1. LiC2N2Br (space group C2/m): PET-MAD-S 1.6 (machine-learned potential) bulk elastic modulus 20 GPa
2. orthorhombic NiGe (space group Pnma), (010) plane strained biaxially by -0.8%: DFT-HSE06 V/N 13.1 Å³ per atom; vs observed: unstrained NiGe (Pnma): volume 13.40 Å³/atom (diffraction)
3. AlBAs2 (space group P-4m2), (100) plane strained biaxially by -3%: DFT-r2SCAN strain energy Es 24.98 meV/atom, average in-plane stress (σxx + σyy)/2 (tensile > 0) -7.585 GPa
4. Sc4Gd (space group I4/mmm): HISS net magnetization 0.63 Bohr magnetons per atom
5. Al2CuCo (space group Cmme), using the IrCuAl2 cell parameters: DFT-r2SCAN calculated VBM–CBM gap 0.00 eV
6. ZrAl (space group P4/nmm): DFT-HSE06 near-Fermi-level density of states (DOS, window half-width ≈ 0.2 eV) 0.663 states/eV per atom, average Fermi velocity 4.956 10⁵ m/s
7. Zr2N (space group P42/mnm): DFT-r2SCAN (remark: without LO-TO splitting) highest-frequency Γ mode without LO–TO splitting 541 cm-1
8. ordered ZnS0.5Te0.5 (space group P3m1), (11-20) plane strained biaxially by +2.4%: DFT-r2SCAN wavenumber of the lowest-lying optical phonon at the Brillouin zone centre (negative if imaginary) 29.86 cm-1
9. MoGe2C3 (space group P3m1), using the MoSi2C3 cell parameters: DFT-HSE06 near-Fermi-level density of states (DOS, window half-width ≈ 0.2 eV) 0.137 states/eV per atom
10. SrAl2C2 (space group P-3m1), +2.4% biaxial strain in the (0001) plane, other dimensions held: WC calculated VBM–CBM gap 0.39 eV
11. ordered Cd0.75Zn0.25S (space group P3m1): DFT (LDA) calculated VBM–CBM gap 1.02 eV
12. Li4ZnN2 (space group R-3m): DFT-PBEsol V/N 10.1 Å³ per atom